{"formula": "ZnGa2S2TeSe", "sg": "P1", "case": "-0.8% uniaxial strain along [001]", "xc": "SCAN+rVV10", "calculated smallest direct gap [eV]": 1.843}
{"formula": "Mg4Ge3Se5Te2", "sg": "R3m", "case": "(0001) biaxial strain, ε = -2%", "xc": "r²SCAN", "calculated smallest direct gap [eV]": 1.256}
{"formula": "Sn2HfPbO6", "sg": "R3", "xc": "HSE06", "calculated smallest direct gap [eV]": 1.892}
{"formula": "Li4Tl2Al2Se3S5", "sg": "P1", "xc": "optB88-vdW", "calculated smallest direct gap [eV]": 1.744}
{"formula": "Ga3AlSb4", "sg": "Amm2", "xc": "B3LYP", "calculated smallest direct gap [eV]": 1.174}
{"formula": "SrLa2SnO6", "sg": "R3", "case": "(0001) biaxial strain, ε = +2%", "xc": "QSGW", "calculated smallest direct gap [eV]": 6.380}
{"formula": "CB4Cl6O", "sg": "R3m", "case": "+1.5% shear strain between [11-20] and [0001]", "xc": "TASK", "calculated smallest direct gap [eV]": 5.268}
{"formula": "C14H14N4O4", "sg": "P-1", "case": "pressure: 4 GPa", "xc": "HSE06+D3(BJ)", "calculated smallest direct gap [eV]": 3.084}
{"formula": "Rb2K2AuBr2Cl", "sg": "P2/m", "case": "(001) biaxial strain, ε = +1.2%", "xc": "revPBE0", "calculated smallest direct gap [eV]": 4.598}
{"formula": "BaLa2MgS5", "sg": "I4/mcm", "case": "uniaxial strain ∥ [110]: +2%, transverse dimensions constant", "xc": "PBEsol", "calculated smallest direct gap [eV]": 1.301}
{"formula": "MgBi2O4", "sg": "C2/m", "case": "pressure: 3 GPa", "xc": "r2SCAN0+SOC", "calculated smallest direct gap [eV]": 4.311}
{"formula": "Ba3Y4O9", "sg": "R3", "case": "(0001) biaxial strain, ε = -2.4%", "xc": "HSE06", "calculated smallest direct gap [eV]": 5.023, "experimental value": "unstrained Ba3Y4O9 (R3): band gap 5.59 eV (powder, diffuse reflectance)"}
{"formula": "hexagonal SrNiO3", "sg": "P6_3/mmc", "case": "uniaxial strain ∥ [1-100]: +3%, transverse dimensions constant", "xc": "HISS", "calculated smallest direct gap [eV]": 3.897}
{"formula": "scheelite-type RbReO4", "case": "(100) biaxial strain, ε = +1%", "xc": "HSE06", "calculated smallest direct gap [eV]": 5.819}
{"formula": "W2MoS4Te2", "sg": "P3m1", "xc": "HSE06+D3(BJ)", "calculated smallest direct gap [eV]": 0.778}
{"formula": "Ag2AlInSTe3", "sg": "P1", "xc": "SOGGA11-X", "calculated smallest direct gap [eV]": 3.237}